DFT results

Crystal	Space group	Case	Method	Remark	Enthalpy of formation [eV/atom]	experiment
Cd3BN3	P4/mmm, tetragonal	-	RPA@r2SCAN	doubtful: it includes the strain energy of another functional's geometry	0.13	-
AgCuIn2S4	I-42m	-	r²SCAN	-	-0.61	-
Ge3Bi2Te6	R-3m	-	LDA	-	-0.15	formation enthalpy -266.9 kJ/mol (powder, 298 K, EMF of concentration cells)
Nb2CaKO6	Cmmm, orthorhombic	-	PBEsol	-	-2.78	-
AgSc2	I4/mmm, tetragonal	-	RPA@PBEsol	doubtful: it includes the strain energy of another functional's geometry	-0.16	-
FrLiHgSe2	I-4m2	-	SCAN	-	-1.01	-
HfSr2Se4	I4/mmm, tetragonal	-	PET-MAD-S 1.6 (machine-learned potential)	-	-1.88	-
Cs2AlH5	P4/mmm	-	r2SCAN+SOC	-	-0.32	-
MoTi2S6	-	2D slab	MACE-MPA-0 (machine-learned potential)	-	-1.04	-
ordered Hf0.5Ti0.5MoN	Pm, monoclinic	-	HSE06	doubtful: it includes the strain energy of another functional's geometry	-0.93	-
CdCu2SiSe2Te2	Fmm2, orthorhombic	-	WC	doubtful: it includes the strain energy of another functional's geometry	-0.21	-
Sc2AsBi	P4/mmm, tetragonal	-	r²SCAN	-	-1.13	-